When Zn4Te3Se (Pm-3m) is calculated with PBEsol, the density is 6.924 g/cm³, the mean distance to the nearest neighbour is 2.789 Å, the lattice constant a is 5.577 Å and the mean distance from the Zn site to its 6 nearest neighbours is 2.789 Å.
We ran PBEsol on fluorite-type magnesium fluoride (Fm-3m) and found that its lattice constant a is 4.924 Å, its density is 3.467 g/cm³, its mean distance to the nearest neighbour is 2.132 Å, its shortest distance from Mg to its first shell of neighbours is 2.132 Å and its longest distance from Mg to its first shell of neighbours is 2.132 Å. In experiments on MgF2 (tetragonal, P42/mnm), the density is 3.13 g/cm³.
We ran PET-OMat-S (machine-learned potential) on ZrCrMo4N6 (P3m1) and found that its volume is 10.2 Å³/atom.
We ran MACE-MPA-0 (machine-learned potential) on PdCrO2 (R-3m) (+2.4% shear strain between [0001] and [1-100]) (remark: not the ground state) and found that its energy relative to the unstrained cell is 0.705 meV/atom and its shear stress is 0.801 GPa.
We ran PBEsol on LiCuInS3 (Imm2) and found that its density of states within about 0.2 eV of the Fermi level is 0.387 states/eV per atom.
We ran PBE on Rh3Si2 (P-3m1) (+3% isotropic strain within the (10-10) plane) and found that its density of states within about 0.2 eV of the Fermi level is 0.261 states/eV per atom.
When silver thioarsenite (R3c) is calculated with vdW-DF-cx, the calculated smallest direct gap is 1.279 eV. In the lab, it shows a smallest direct gap of 2.17 eV (optical absorption).
When LaTiFe4Si4 (C2/m) (uniaxially strained by +1.5% along [010]) is calculated with PET-OMat-S (machine-learned potential), the volume is 14.6 Å³/atom.